With r²SCAN+D3(BJ), we obtain for C3H5AuFN (#11) (remark: without LO-TO splitting) a top optical phonon of 3156 cm⁻¹.
With r²SCAN+D3(BJ), we obtain for Ga2O11Si3Sn (#1) a density of 3.757 g/cm³, a mean distance to the nearest neighbour of 1.684 Å, a lattice constant a of 5.256 Å, a lattice constant b of 5.298 Å, a lattice constant c of 9.400 Å and a mean distance from the Ga site to its 5 nearest neighbours of 1.926 Å.
With HSE06, we obtain for Nb7Sn (#139) (biaxially strained by +2.4% in the (110) plane, cell otherwise fixed) a density of states within about 0.2 eV of the Fermi level of 0.999 states/eV per atom.
With r²SCAN+rVV10, we obtain for Hg2SSe (#59) (remark: doubtful: it includes the strain energy of another functional's geometry) an energy of formation of -0.12 eV per atom.
Calculations on AgCu2GaS4 (#31) (uniaxial strain ∥ [001]: -2%) with PBEsol yield a calculated band gap of 0.00 eV.
With r²SCAN, we obtain for Co2CuNi (#11) (uniaxial strain ∥ [100]: +3%) a volume of 11.0 Å³ per atom.
With rVV10, we obtain for C9H5N (#2) a volume of 10.8 Å³ per atom. As measured, C9H5N (P-1) has a volume of 11.57 Å³/atom (173 K, diffraction).
Calculations on C4H4N2O3 (P-1) (at 1.5 GPa) with r²SCAN+D4 yield a hole mass (harmonic mean over directions) of 3.357 m_e.
Calculations on NbPb2S5Se (#156) with MACE-MPA-0 (machine-learned potential) (remark: doubtful: it includes the strain energy of another functional's geometry) yield an energy of formation of -0.23 eV per atom.
Calculations on Hf2SSe5Sn (#156) (+1% (0001) biaxial strain) with rev-vdW-DF2 yield a mean electron mass of 0.44 electron masses.
With HSE06, we obtain for Cd5Be2STe6 (Cm) a calculated band gap of 1.80 eV.
Calculations on CdSeTeZn (#25) with PBEsol+D3(BJ)+U yield a shear modulus (Hill average) of 18.90 GPa, a Young's modulus (Hill average) of 50.99 GPa, a Poisson's ratio (Hill average) of 0.349, a longitudinal speed of sound in a polycrystal of 3.688 km/s and a transverse speed of sound in a polycrystal of 1.776 km/s.
Calculations on MoO2Pb (#156) with LDA yield a density of states within about 0.2 eV of the Fermi level of 0.437 states/eV per atom and a mean Fermi velocity of 5.299 10⁵ m/s.
With rev-vdW-DF2, we obtain for SnTeS4 (P-1) (+0.5% biaxial strain in the (100) plane) a hole mass (harmonic mean over directions) of 0.958 m_e, an energy relative to the unstrained cell of 0.183 meV/atom and a mean in-plane stress, positive in tension of 0.331 GPa.
With r²SCAN+SOC, we obtain for AgPdTi2 (#225) a density of states within about 0.2 eV of the Fermi level of 1.014 states/eV per atom, a largest spin moment on one atom of 0.829 μB and a largest orbital moment on one atom, in size of 0.003 μB.
With PBEsol, we obtain for NpN (Fm-3m) an energy of formation of -1.06 eV per atom. When it is measured, the formation enthalpy is -305 kJ/mol (298.15 K, assessed value, from vaporisation data near 2000 K, vapour pressure measurements).